Simulation summary

formula; space group; case; functional; remark; result; observed
LaYO3; P3m1; -2.4% (0001) biaxial strain; GGA-PBEsol; -; "energy relative to the unstrained cell 14.89 meV/atom; mean in-plane stress, positive in tension -6.863 GPa"; -
RbSbF6; R-3; on the lattice of RbAsF6; r²SCAN; -; electron effective mass 0.82 electron masses; -
Fe2PtNi; Pmmm; [010] axis strained uniaxially by +1.2%; LDA; -; calculated band gap 0.00 eV; -
AgHF2; R-3m; -; GGA-PBEsol; -; calculated smallest direct gap 1.407 eV; -
TaMoSe3Te; P3m1; -; r2SCAN+rVV10; doubtful: it includes the strain energy of another functional's geometry; formation energy -0.70 eV per atom; -
La2FeNiO6; P21/c; -; PBE+U; -; largest spin moment on one atom 4.070 μB; -
PtNiCu2Al4; Pmmm; -; MACE-MPA-0 (machine-learned potential); doubtful: it relaxed to a cell whose proportions differ from the given one's by over 8%; "shear modulus (Hill average) 43.22 GPa; Young's modulus (Hill average) 118.0 GPa; Poisson's ratio (Hill average) 0.365; longitudinal speed of sound in a polycrystal 5.166 km/s; transverse speed of sound in a polycrystal 2.379 km/s; elastic Debye temperature 336.9 K"; -
In3Cu5O4; C2; -; r²SCAN; doubtful: the gap is so narrow that the bands may be crossed or inverted; calculated band gap 0.08 eV; -
CaAu2Si2; I4/mmm; under 6 GPa; GGA-PBEsol; -; density of states within about 0.2 eV of the Fermi level 0.261 states/eV per atom; -
TiHfMoSi6; P2; -; GGA-PBEsol; -; formation energy -0.61 eV per atom; -
Ir2Al9; P21/c; [001] axis strained uniaxially by -3.6%; GGA-PBE; -; "longest distance from Ir to its first shell of neighbours 2.602 Å; mean transverse strain 0.734 %"; -
MAX-phase V2GaN; -; [0001] axis strained uniaxially by -1%; GGA-PBE; -; "lattice constant a 2.935 Å; lattice constant c 12.64 Å; density 6.538 g/cm³; mean distance to the nearest neighbour 2.174 Å; shortest distance from N to its first shell of neighbours 2.000 Å; longest distance from N to its first shell of neighbours 2.000 Å"; unstrained V2GaN (Cr2AlC type, P63/mmc): c = 12.93 Å
TiMoSi4; F222; [100] axis strained uniaxially by -1%; GGA-PBEsol; -; "longest distance from Ti to its first shell of neighbours 3.174 Å; mean transverse strain 0.168 %"; -
cubic CsPbF3; Pm-3m; -; GGA-PBE; -; volume 23.1 Å³ per atom; volume 22.12 Å³/atom (diffraction)
WN; P63mc; +2.4% (10-10) biaxial strain; GGA-PBEsol; -; "density of states within about 0.2 eV of the Fermi level 0.630 states/eV per atom; mean Fermi velocity 4.190 10⁵ m/s; energy relative to the unstrained cell 20.13 meV/atom; mean in-plane stress, positive in tension 12.36 GPa"; -
PbTiO2Te; I4mm; under 5 GPa; r²SCAN; -; calculated band gap 0.00 eV; -
InOBr; Pmmn; uniaxial [010] strain of +4.5%, laterally clamped; vdW-DF-cx; without LO-TO splitting; highest zone-center phonon 525 cm⁻¹; -
ordered HgS0.5Se0.5; P3m1; +1.2% (0001) biaxial strain; B3PW91; -; calculated band gap 0.00 eV; -
wurtzite Si0.5Ge0.5; P63mc; -; PBEsol+SOC; -; calculated smallest direct gap 0.321 eV; -
Al3P2As; Imm2; -; GGA-PBE; -; "hole mass (harmonic mean over directions) 0.309 m_e; shear modulus (Hill average) 45.92 GPa; Young's modulus (Hill average) 114.8 GPa; Poisson's ratio (Hill average) 0.249; Vickers hardness (empirical estimate) 6.933 GPa"; -
TiMoPt3Co3; P-4m2; -; MACE-MPA-0 (machine-learned potential); -; volume 13.8 Å³ per atom; -
CuAl2O4 spinel; -; -; MACE-MPA-0 (machine-learned potential); -; volume 9.7 Å³ per atom; volume 9.33 Å³/atom (diffraction)
ordered Mg0.5Zn0.5SiO3; R3; -; SevenNet-0 (machine-learned potential); -; "shear modulus (Hill average) 87.61 GPa; Young's modulus (Hill average) 225.9 GPa; elastic constant C11 396.1 GPa; elastic constant C12 147.9 GPa; elastic constant C13 69.88 GPa; elastic constant C33 282.8 GPa"; -
Pd3PtGe2Sn2; Pm; -; r²SCAN; -; density of states at the Fermi level 0.223 states/eV per atom; -